DFT results

RbCsAu4P2 (I-4m2) by DFT-PBEsol -> transverse speed of sound in a polycrystal 0.911 km/s, elastic Debye temperature 97.37 K
SrPt5 (P6/mmm, No. 191), +1.2% biaxial strain in the (10-10) plane by WC -> density of states within about 0.2 eV of the Fermi level 0.625 states/eV per atom, energy relative to the unstrained cell 5.178 meV/atom, mean in-plane stress, positive in tension 3.712 GPa
Y5InN6 (P2/m, No. 10), +1.6% biaxial strain in the (010) plane by PET-OMat-S (machine-learned potential) -> energy relative to the unstrained cell 7.051 meV/atom, mean in-plane stress, positive in tension 4.876 GPa
TaPtSe3Te (Cm, No. 8), -1.2% biaxial strain in the (100) plane by r2SCAN+D3(BJ) (remark: without LO-TO splitting) -> highest zone-center phonon frequency 265 cm-1
CdHg3STe3 (R3m, No. 160) by PET-MAD-S 1.6 (machine-learned potential) -> formation energy -0.30 eV/atom
CaMg2Al2 (I4/mmm, No. 139) by hybrid DFT (HSE06) -> density of states within about 0.2 eV of the Fermi level 0.372 states/eV per atom
In3AlSb2As2 (C2, No. 5), at 1.5 GPa by SevenNet-l3i5 (machine-learned potential) (remark: without LO-TO splitting) -> highest zone-center phonon frequency 343 cm-1
LaMgPd2Zn (I-4m2, No. 119) by PET-MAD-S 1.6 (machine-learned potential) -> shear modulus (Hill average) 18.74 GPa, Young's modulus (Hill average) 52.23 GPa, elastic constant C11 97.57 GPa, elastic constant C12 67.91 GPa, elastic constant C13 76.46 GPa, elastic constant C33 101.4 GPa
Bi2Sb2S3Te3 (R-3m, No. 166) by rVV10 -> bulk modulus 38 GPa
Rb3GaP2O8 (C2/m) by DFT (r2SCAN) -> volume 14.2 Å³/atom
AlWN3 (P21/m, No. 11) by hybrid DFT (HSE06) -> mean electron effective mass 0.63 m_e
Sc6O (P-31m, No. 162), -4.5% uniaxial strain along [0001], other dimensions held by DFT (r2SCAN) -> mean distance to the nearest neighbour 2.217 Å, shortest distance from O to its first shell of neighbours 2.217 Å, longest distance from O to its first shell of neighbours 2.217 Å
SrCaCu2 (Amm2, No. 38) by DFT (LDA) -> volume 23.6 Å³/atom
PbGaAlO4 (P4/nbm, No. 125) by DFT (r2SCAN) (remark: without LO-TO splitting) -> highest zone-center phonon frequency 787 cm-1
WSTe (R3m, No. 160) by r2SCAN+rVV10 -> volume 21.5 Å³/atom
Na2Fe2OSe2 (I4/mmm, No. 139) by WC -> density of states within about 0.2 eV of the Fermi level 0.469 states/eV per atom, spin polarisation near the Fermi level -80.19 %, largest spin moment on one atom 3.479 μB; vs measured: ordered moment 3 μB (powder, for Fe, 57Fe Mössbauer hyperfine field extrapolated to 0 K)
SiO2 (silica) (P21/c, No. 14), -2.4% biaxial strain in the (001) plane by r2SCAN+D3(BJ)-ATM -> static dielectric constant 4.2; vs measured: unstrained SiO2 (phase not stated): static permittivity 3.9
In3Al2AsSb4 (R3m, No. 160), +1% biaxial strain in the (10-10) plane by hybrid DFT (HSE06) -> theoretical smallest direct gap 0.203 eV
Ag4BrCl3 (Amm2, No. 38) by DFT-PBEsol -> volume 27.5 Å³/atom
YNi2Zn (P63/mmc, No. 194) by SevenNet-0 (machine-learned potential) (remark: without LO-TO splitting) -> highest zone-center phonon frequency 203 cm-1
In4Se3S (R3m, No. 160), +1% uniaxial strain along [11-20], other dimensions held by r2SCAN+D3(BJ) -> theoretical band gap 0.84 eV
ScHf2Cu3 (P4/mmm, No. 123) by DFT-PBEsol -> density of states within about 0.2 eV of the Fermi level 1.193 states/eV per atom, shear modulus (Hill average) 33.47 GPa, Young's modulus (Hill average) 91.97 GPa, elastic constant C11 140.4 GPa, elastic constant C12 114.3 GPa, elastic constant C13 106.8 GPa
Zn2Cd2SeS3 (P1, No. 1) by DFT (r2SCAN) -> hole mass (harmonic mean over directions) 0.442 m_e
Ga6P5As (P-4m2, No. 115) by DFT (r2SCAN) -> lattice constant a 3.880 Å, lattice constant c 16.45 Å, density 4.344 g/cm³, mean distance to the nearest neighbour 2.371 Å
PbSi5C6 (P31m, No. 157) by PET-MAD-S 1.6 (machine-learned potential) -> elastic constant C44 124.7 GPa, Poisson's ratio (Hill average) 0.199, longitudinal speed of sound in a polycrystal 8.903 km/s, transverse speed of sound in a polycrystal 5.459 km/s, elastic Debye temperature 795.6 K
Mg3Zn2O5 (I4/mmm), +1.8% shear strain between [001] and [100] by rigid-ion Morse (force field) -> energy relative to the unstrained cell 1.055 meV/atom, shear stress 2.012 GPa
CuRh3 (P4/mmm), on the lattice of IrRh3 by DFT (r2SCAN) -> mean distance to the nearest neighbour 2.693 Å, mean distance from the Cu site to its 12 nearest neighbours 2.696 Å
Cd3Sn3S2Se4 (P-3m1, No. 164) by TM -> theoretical band gap 0.00 eV
PdGa7 (Fm-3m) by DFT (r2SCAN) -> density 7.441 g/cm³, mean distance to the nearest neighbour 2.862 Å, lattice constant a 8.096 Å, mean distance from the Ga site to its 12 nearest neighbours 2.862 Å
LaHBrI (R3m, No. 160) by DFT (LDA) -> lowest optical phonon at the zone centre (negative if imaginary) 88.42 cm⁻¹
Ca4GeAs (P4/mmm, No. 123), on the lattice of Ca4SnAs by optB88-vdW -> theoretical band gap 0.00 eV
LiSr2AgP2 (P-6m2, No. 187) by hybrid DFT (HSE06) -> theoretical band gap 1.31 eV